Simulation summary

According to r2SCAN+rVV10, Bi2In2Se5 in P3m1 (temperature: 300, grain: 20) has a lattice thermal conductivity along c at 300 K by the Boltzmann equation in r2SCAN of 0.53 W/(m K).

At the HSE06 level, Sr2Hf7O16 in R-3 shows a calculated least direct gap of 6.35 eV and a calculated band gap with spin-orbit coupling of 6.16 eV.

According to r2SCAN+rVV10, the (101) surface of As4S4 in C2/c has a surface energy of 0.18 J/m².

According to HSE06, Ba2GaGeP in P2_1/m has a calculated band gap of 0.40 eV.

According to r2SCAN, the (101) surface of Mn4Co5Ga in P4/mmm has a work function of 3.91 eV.

According to r2SCAN, Sc5Ge2Bi2 in Cmce has an energy of formation of -0.90 eV per atom.

According to optB86b-vdW, Sr2PtCu in R3m has a volume of 31.2 Å³ per atom.

At the r2SCAN level, the (21-32) surface of YbHg2 in P6/mmm shows a work function of 3.42 eV.

According to Meep, on r2SCAN, SmNi2Sb2 in P4/nmm has a wire-grid extinction ratio at 365 nm of 24.9 dB and a wire-grid transmittance at 365 nm of 65 %.

At the r2SCAN level, the (100) surface of Zr5Os in C2/m shows a work function of 3.53 eV.

At the r2SCAN+U level, Ba2Mn2O5 in Ama2 shows a net moment of 0.00 μB per atom.

At the r2SCAN level, In2Te2Se in Cc shows a volume of 35.3 Å³ per atom.

At the r2SCAN+U level, ZnNi4O5 in C2/m (temperature: 300, grain: 1) shows a share of the heat-carrying phonons' scattering that is by four-phonon collisions at 300 K by the Boltzmann equation in r2SCAN+U of 7.8 % and a free path beyond which half of the heat is carried at 300 K by the Boltzmann equation in r2SCAN+U of 123.4 nm.

According to r2SCAN+rVV10, RbBe2(BO3)F2 in R32 has a net moment of 0.00 μB per atom.

According to r2SCAN, MgPd5Te in P4/mmm (wavelength: 500, thickness: 10) has a yellowness b* of 3, a chroma C* of 3.5, a share of sunlight that a flat surface absorbs of 35 %, a transmittance of daylight through a film 10 nm thick of 22 %, a width of the hyperbolic range of photon energy of 0.00 eV and a contrast of the reflectance between polarisations at 500 nm of 15 points.

At the Boltzmann equation in r2SCAN level, Zn3InAlO6 in R3m shows a share of the lattice thermal conductivity that is tunnelling between modes in r2SCAN at 300 K of 0.89 %, a ratio of the best direction's lattice thermal conductivity to the worst's at 300 K by the Boltzmann equation in r2SCAN of 2.04, a lattice thermal conductivity in its worst direction at 300 K by the Boltzmann equation in r2SCAN of 15.01 W/(m K), a mean width of the phonons, as a share of their frequency, in r2SCAN at 300 K of 1.0 % and a mean lattice thermal conductivity at 300 K by the Boltzmann equation in r2SCAN of 25.37 W/(m K).

At the full matrix elements in PBEsol, on HSE06's bands level, NaLiAs2S4 in P1 shows a hole mobility from full matrix elements of 18 cm²/(V s).

At the r2SCANh, of the electrons alone, at long wavelengths level, Ca7W4O19 in C2/m shows a birefringence of 0.076 and a refractive index of 2.048.

At the r2SCAN level, PaSc3Pd12 in Im-3m shows a density of 10.60 g/cm³, an energy above competing phases of -35 meV/atom, a cohesive energy of 5.14 eV/atom and a states at Fermi level of 0.14 per eV per atom.

In experiments on Co (face-centered cubic, Fm-3m), the formation enthalpy is 0.11 kcal/mol, or 0.00477 eV/atom (298 K, relative to hexagonal Co). According to r2SCAN, hcp cobalt has an energy of formation of 0.03 eV per atom.

At the r2SCAN+rVV10 level, InSn2Te3 in P-3m1 shows a net moment of 0.00 μB per atom.

At the r2SCAN+rVV10 level, the (102) surface of Tm2Hg in Pnma shows a surface energy of 1.55 J/m².

At the r2SCAN+rVV10 level, the (210) surface of Ca3SnTe4 in P4/mmm shows a surface energy of 0.56 J/m².

According to r2SCAN, TlAc3O6 in Cmc2_1 has a bulk modulus of 104 GPa.

According to r2SCAN, ScRhSi2 in Pnma has a product of λ and the phonons' mean square energy in r2SCAN, with any correction for spin-orbit coupling of 188 meV², a logarithmic mean energy of the phonons that couple in r2SCAN, with any correction for spin-orbit coupling of 24.7 meV and a depairing current density without defects of 0.00 MA/cm².

In the lab, SrAl2O4 (P21) shows a volume of 13.71 Å³/atom (diffraction). According to HSE06, SrAl2O4 (strontium aluminate) in P2_1/c has a volume of 13.6 Å³ per atom.

At the r2SCAN, of the electrons alone, at long wavelengths level, Mg3TeO6 (magnesium orthotellurate) in R-3 shows a birefringence of 0.014 and a refractive index of 1.766.

According to HSE06, MgHgSe2 in Pmn2_1 has a calculated band gap of 1.32 eV.

At the r2SCAN0 level, Mg2CdO3 in Immm shows a calculated band gap of 4.57 eV.

According to r2SCAN, LaPd2Te2 in Pnma has a volume of 24.8 Å³ per atom.

According to HSE06, Sr2MnSbO6 in I4/m (temperature: 300) has a share of the heat-carrying phonons' scattering that is by four-phonon collisions at 300 K by the Boltzmann equation in HSE06 of 12.6 % and a free path beyond which half of the heat is carried at 300 K by the Boltzmann equation in HSE06 of 14.2 nm.

Measurements on VSb2O5 (Pnma) find a density of 5.26 g/cm³ (stibivanite-2O, calculated from X-ray cell). At the r2SCAN+U level, VSb2O5 in Pnma shows a density of 5.16 g/cm³ and an energy above competing phases of 15 meV/atom.